DFT results

L12 PtPd3 by PET-OMat-S (machine-learned potential) → cell volume per atom 15 A^3/atom
orthorhombic Ti2ZrN3 [Immm] by PET-OMAD-S (machine-learned potential) → cell volume per atom 10 A^3/atom
rhombohedral germanium monosulfide [R3m] by PBE → cell volume per atom 21 A^3/atom [observed: GeS (Pnma): volume 20.54 Å³/atom (diffraction)]
trigonal silver indium selenide [P3m1] by MACE-MPA-0 (machine-learned potential) → cell volume per atom 29 A^3/atom [observed: AgInSe2 (I-42d): volume 27.27 Å³/atom (diffraction)]
cubic ordered Ba0.5Sr0.5Zr0.5Ti0.5O3 [F-43m] by PBE+U → cell volume per atom 14 A^3/atom
cubic europium sulfide [Fm-3m] by SevenNet-0 (machine-learned potential) → cell volume per atom 25 A^3/atom [observed: volume 26.58 Å³/atom (diffraction)]
bcc potassium by PBEsol (remark: doubtful) → cell volume per atom 69 A^3/atom [observed: volume 72.23 Å³/atom (78 K, diffraction)]
orthorhombic HgCdMgTe3 [Imm2] by PBEsol → cell volume per atom 34 A^3/atom
rhombohedral Mg2CaP2O8 [R3m] by PBEsol → cell volume per atom 10 A^3/atom
rhombohedral Ga2AlYN4 [R-3m] by PBEsol → cell volume per atom 10 A^3/atom
Ruddlesden-Popper barium orthostannate by r2SCAN → cell volume per atom 16 A^3/atom [observed: volume 16.17 Å³/atom (diffraction)]
orthorhombic W3V [Cmmm] by PBEsol → cell volume per atom 15 A^3/atom
tetragonal WBa2TeO8 [I-4] by PBE → cell volume per atom 18 A^3/atom
hexagonal tantalum digermanide [P6222] by SevenNet-l3i5 (machine-learned potential) → cell volume per atom 16 A^3/atom [observed: volume 15.79 Å³/atom (diffraction)]
monoclinic ordered Al1.5Ga0.5O3 [Cm] by PET-OMAD-S (machine-learned potential) → cell volume per atom 10 A^3/atom
tetragonal ordered Mg0.2Hg0.8Te [I-4m2] by PBEsol → cell volume per atom 34 A^3/atom
InGaAl3As5 [Cm] by vdW-DF2 → cell volume per atom 27 A^3/atom
In4AlAs2Sb3 [Cm] by PET-MAD-S 1.6 (machine-learned potential) → cell volume per atom 31 A^3/atom
orthorhombic ordered LiLaIn5.5Ga0.5 [Fmm2] by PBEsol → cell volume per atom 24 A^3/atom
orthorhombic LaSO [Cmce] by SevenNet-0 (machine-learned potential) → cell volume per atom 20 A^3/atom [observed: volume 19.43 Å³/atom (diffraction)]
AlF3 [Pm-3m] by PET-MAD-S 1.6 (machine-learned potential) → cell volume per atom 12 A^3/atom [observed: AlF3 (R-3c): volume 10.90 Å³/atom (diffraction)]
Al3GaPAs2Sb [Cm] by PBE → cell volume per atom 24 A^3/atom
triclinic Zn2NiCuS8 [P-1] by PBEsol → cell volume per atom 16 A^3/atom
trigonal ordered CdS0.5Se0.5 [P3m1] by PBE → cell volume per atom 28 A^3/atom
rocksalt lithium chloride by SevenNet-0 (machine-learned potential) → cell volume per atom 17 A^3/atom [observed: volume 17.00 Å³/atom (diffraction)]
orthorhombic RuZrSrBaO6 [Pmmm] by PBEsol → cell volume per atom 13 A^3/atom
γ-Si3N4 [Fd-3m] by PBEsol → cell volume per atom 8 A^3/atom [observed: Si3N4 (P63/m): volume 10.39 Å³/atom (200 K, diffraction)]
orthorhombic MgGaAlO4 [Imma] by r2SCAN → cell volume per atom 10 A^3/atom
orthorhombic NiCoSi2 [Pmc21] by PET-OMat-S (machine-learned potential) → cell volume per atom 12 A^3/atom
monoclinic ordered Cd0.6Hg0.2Mg0.2Te [Cm] by PET-MAD-S 1.6 (machine-learned potential) → cell volume per atom 35 A^3/atom
monoclinic Ti4N4SO [Cm] by AM05 → cell volume per atom 17 A^3/atom
GeSiO4 [P21/c] by PBE → cell volume per atom 9 A^3/atom